Computed values

[PET-OMat-S+D3(BJ) (machine-learned potential)] Hg₄ZnSe₂Te₃ (R3m): volume = 31.5 Å^3/atom
[DFT-PBEsol] indium gallium telluride InGaTe₂ (I4/mcm), -1.5% uniaxial strain parallel to [100]: volume = 28.3 Å^3/atom
[WC] antifluorite dimagnesium silicide, -1.2% uniaxial strain parallel to [001]: volume = 21.0 Å^3/atom [measured: unstrained Mg2Si (Fm-3m): volume 21.34 Å³/atom (diffraction)]
[hybrid DFT (HSE06)] intermetallic SrLaRu (Cmcm): volume = 32.1 Å^3/atom
[r2SCAN+D3(BJ)] Na2AsPS4 (P1): volume = 22.4 Å^3/atom
[DFT (LDA)] rutile tin(IV) oxide (P4₂/mnm), under 10 GPa pressure: volume = 11.2 Å^3/atom [measured: SnO2 (P42/mnm) at ambient pressure: volume 11.97 Å³/atom (diffraction)]
[r2SCAN+rVV10] lead zinc selenide Pb₃Zn₂Se₅ (R3m), under biaxial strain of +1% in the (0001) plane: volume = 27.4 Å^3/atom
[r2SCAN+rVV10] D022-Mn₃Ga, +1% uniaxial strain parallel to [001]: volume = 13.2 Å^3/atom
[DFT-PBEsol] In₃Al₂Sb₂As₃ (R3m), +2% uniaxial strain parallel to [11̄00]: volume = 28.7 Å^3/atom
[DFT-PBEsol] scandium cobalt nickel boride Sc₂CoNi₅B₄ (Cmmm): volume = 10.1 Å^3/atom
[r2SCAN+SOC] Mo₂BSi (P6₃/mmc): volume = 13.0 Å^3/atom
[r2SCAN+rVV10] rucklidgeite (PbBi2Te4) (R-3m): volume = 34.8 Å^3/atom
[PBEsol0+SOC] In₃Ga₂P₃Sb₂ (R3m): volume = 26.1 Å^3/atom
[DFT (LDA)] Ca₂AsPS₆ (R3), under biaxial strain of -1% in the (0001) plane: volume = 22.2 Å^3/atom
[PET-MAD-S 1.6 (machine-learned potential)] Li₂MgCl₂Br₂ (Cmmm): volume = 21.5 Å^3/atom
[mBEEF] tantalum niobium molybdenum phosphide TaNbMo₂P₄ (Pmm2): volume = 14.8 Å^3/atom
[DFT (r2SCAN)] intermetallic La₄Hf (R3̄m), under 2 GPa pressure: volume = 30.7 Å^3/atom
[SCAN] Si₂C₃ (I4̄m2), under 10 GPa pressure: volume = 9.0 Å^3/atom
[SG4] WTaAl10 (P312): volume = 15.5 Å^3/atom
[hybrid DFT (HSE06)] SnPb₃S₃Se (Pmmm): volume = 26.8 Å^3/atom
[HISS] ZrGe5Ta2C2 (I4/mmm): volume = 15.6 Å^3/atom
[SG4] tantalum molybdenum nitride TaMoN₂ (P321): volume = 10.9 Å^3/atom
[SevenNet-l3i5 (machine-learned potential)] calcium vanadium oxide Ca₃VO₄ (P2/c): volume = 13.1 Å^3/atom
[PET-OMat-S+D3(BJ) (machine-learned potential)] Bi₂Sb₂SeSTe₄ (P2/m): volume = 30.3 Å^3/atom